First-principles data

Calculations on CdHgTe2 (space group P3m1) with GGA-PBE yield a lowest zone-centre optic mode frequency (negative when imaginary) of 16.42 cm^-1. In experiments on Cu2O (Pn-3m), the bulk modulus is 110 GPa (cuprite, 300 K, adiabatic). Calculations on cubic cuprous oxide (space group Pn-3m) with PET-MAD-S 1.6 (machine-learned potential) yield a K_0 of 128 GPa. With PBE+D3(BJ), we obtain for trigonal NbSn2S5Se (space group P3m1) a cell volume per atom of 22 Å3/atom. With PET-OMat-S (machine-learned potential), we obtain for rhombohedral TiCoNi3Si10 (space group R3m) a formation energy from the elements of -0.4 eV/atom. With HSE, we obtain for trigonal TiSiC2 (space group P3m1) (ε = -3% along [0001], all other strain components zero) a computed energy band gap of 2.1 eV. Calculations on orthorhombic PbMg2SeTe2 (space group Imm2) (+2% uniaxial deformation along [010]) with SCAN yield a cell volume per atom of 35 Å3/atom. Calculations on VCuBr2F (space group P2/m) with HSE03 yield a computed energy band gap of 1.9 eV. Calculations on a sheet of GeBi2Te4 with GGA-PBE yield an ionization potential of 5.1 eV. With GGA-PBEsol, we obtain for monoclinic CoNiGeSi (space group P21/m) (ε_biax = +2% in the (010) plane, all other strains zero) an average distance from each atom to its closest neighbor of 2.305 Å, a minimum first-shell distance around Ni of 2.311 Å and a longest Ni–neighbour distance in the first coordination sphere of 2.805 Å. Calculations on cubic NaGeI3 with GGA-PBEsol yield a formation energy from the elements of -0.7 eV/atom. Measurements on Ga2O3 (C2/m) find a band gap of 4.8 eV. With GGA-PBE, we obtain for β-gallium oxide a computed energy band gap of 1.8 eV. Calculations on tetragonal Sn2CGe (space group P-4m2) with PET-OMAD-S (machine-learned potential) yield a K_0 of 78 GPa. With DFT-LDA, we obtain for PbHgSSe (space group R3m) a cell volume per atom of 23 Å3/atom. Calculations on tetragonal Zr2Al (space group I4/mcm) (+0.8% (001) biaxial strain) with PET-OMat-S (machine-learned potential) yield a cell volume per atom of 21 Å3/atom. With GGA-PBE, we obtain for monoclinic AgBiPBr (space group Pm) (at 1.5 gigapascals) a lattice parameter a of 4.009 Å, a lattice constant b of 4.098 Å, a unit-cell parameter c of 12.02 Å, a mass density of 7.287 g/cc, an average distance from each atom to its closest neighbor of 2.696 Å and a mean first-shell distance at the Br site of 2.919 Å. With GGA-PBEsol, we obtain for rhombohedral Sn3SiO8 (space group R-3) (ε_biax = +1% in the (0001) plane, all other strains zero) an effective mass of electrons of 0.16 m₀. Calculations on rhombohedral Al2AsSb (space group R3m) with DFT-LDA yield a cell volume per atom of 25 Å3/atom. Calculations on GaAl2Sb2As (space group Imm2) (+1% biaxial strain in the (001) plane) with r²SCAN yield a longest Ga–neighbour distance in the first coordination sphere of 2.660 Å and an out-of-plane strain normal to (001) of -0.937 %. Calculations on MgCdZn2Se4 (space group Pm) with PBE0 yield a computed E_g^dir of 2.823 eV. Calculations on trigonal Sc2Ge2Te5 (space group P-3m1) with MACE-MPA-0 (machine-learned potential) (remark: doubtful: it includes the strain energy of another functional's geometry) yield a formation energy from the elements of -0.7 eV/atom. In the lab, unstrained PdSe2 (Pbca) shows a volume of 21.20 Å³/atom (diffraction). With GGA-PBE, we obtain for cubic palladium diselenide (+1.6% (111) biaxial strain) a cell volume per atom of 21 Å3/atom. With GGA-PBE, we obtain for Mo2Cr21C6 (space group Fm-3m) a lattice parameter a of 10.63 Å. Calculations on tetragonal TaSbO5 (space group I4mm) with GGA-PBEsol yield a cell volume per atom of 19 Å3/atom. With MACE-MPA-0 (machine-learned potential), we obtain for orthorhombic FePI (space group Pmn21) (-1% uniaxial deformation along [010]) (remark: doubtful: it relaxed to a cell whose proportions differ from the given one's by over 8%; without LO-TO splitting) a maximum zone-center phonon frequency (no LO-TO splitting) of 250 cm^-1. With DFT-LDA, we obtain for hexagonal NbWS4 (space group P-6m2) a DOS near E_F (about ±0.2 eV) of 0.413 states/eV per atom. Calculations on rhombohedral PbGePAs (space group R3m) with MACE-MPA-0+D3(BJ) (machine-learned potential) (remark: without LO-TO splitting) yield a maximum zone-center phonon frequency (no LO-TO splitting) of 362 cm^-1. In the lab, unstrained LaAlO3 (R-3c) shows a volume of 10.85 Å³/atom (diffraction). With GGA-PBEsol, we obtain for rhombohedral lanthanum aluminate (space group R-3c) (+2% (11-20) biaxial strain) a cell volume per atom of 11 Å3/atom. With PET-OMat-S (machine-learned potential), we obtain for tetragonal ScAg2 (space group I4/mmm) (+0.5% uniaxial deformation along [110]) a cell volume per atom of 19 Å3/atom. Calculations on orthorhombic Sc3RhC4 (space group Immm) with WC yield a DOS near E_F (about ±0.2 eV) of 0.346 states/eV per atom. With HSEsol, we obtain for rhombohedral CdHgAsBr (space group R3m) (-1.2% uniaxial deformation along [0001]) a computed energy band gap of 0.0 eV. Calculations on zinc aluminate spinel with PBE0@PBE yield a computed E_g^dir of 6.706 eV. With PBE+D3, we obtain for trigonal Ga3P2As (space group P3m1) an effective mass of electrons of 0.07 m₀.